Formula & Space group & Case & Method & Remark & Result & lab value \\
\hline
Pd4Se & P-421c & +3.6% uniaxial strain along [001], other dimensions held & DFT (r2SCAN) & - & mean distance to the nearest neighbour 2.478 Å; shortest distance from Se to its first shell of neighbours 2.478 Å; longest distance from Se to its first shell of neighbours 2.557 Å & - \\
AgSnBi & F$\bar{4}$3m, #216 & - & DFT (PBEsol) & - & formation energy 0.03 eV per atom & - \\
MgTl2SiTe4 & I-42m & - & AM05 & - & bulk modulus 22 GPa & - \\
half-Heusler ZrPdSn & - & -1% (111) biaxial strain & PBEsol on HSE06 bands + spin-orbit coupling & - & electron mobility at 300 K (mean over directions) 252.4 cm²/(V s); electron mobility at 300 K (in the strained plane, on average) 248.4 cm²/(V s); electron mobility at 300 K (normal to the strained plane) 260.4 cm²/(V s); hole mobility at 300 K (mean over directions) 158.0 cm²/(V s); hole mobility at 300 K (in the strained plane, on average) 195.2 cm²/(V s); hole mobility at 300 K (normal to the strained plane) 83.56 cm²/(V s) & - \\
TiCoSi & P$\bar{6}$2m, #189 & - & PBEsol+DMFT & - & calculated band gap 0.00 eV & - \\
CuInSn & R-3m & - & vdW-DF3-opt1 & doubtful: it includes the strain energy of another functional's geometry & formation energy -0.01 eV per atom & - \\
Ta$_{2}$NbIr & Fm$\bar{3}$m, #225 & - & rev-vdW-DF2 & - & formation energy -0.41 eV per atom & - \\
InAlO3 & R3m & -3.6% biaxial strain in the (11-20) plane & DFT (PBEsol) & - & energy relative to the unstrained cell 27.10 meV/atom; mean in-plane stress, positive in tension -10.54 GPa & - \\
GaAlBSb3 & C2221 & - & PET-MAD-S 1.6 (machine-learned potential) & - & shear modulus (Hill average) 43.04 GPa; Young's modulus (Hill average) 105.5 GPa; Poisson's ratio (Hill average) 0.225; Vickers hardness (empirical estimate) 6.500 GPa; longitudinal speed of sound in a polycrystal 4.808 km/s; transverse speed of sound in a polycrystal 2.863 km/s & - \\
BiNbO$_{4}$ & I4$_{1}$/a, #88 & - & DFT (r2SCAN) & - & calculated smallest direct gap 3.469 eV & BiNbO4 (P-1): optical gap 3.36 eV (at an unstated temperature, by diffuse reflectance, on a polycrystal) \\
Li2MgGeTe4 & I-4 & +2% biaxial strain in the (001) plane & DFT (PBEsol) & - & lowest optical phonon at the zone centre (negative if imaginary) 36.37 cm⁻¹; mean electronic relative permittivity 7.115; long-wavelength refractive index (mean over directions) 2.667 & - \\
CaAg$_{2}$Ga & R$\bar{3}$m, #166 & - & DFT-LDA & - & calculated band gap 0.00 eV & - \\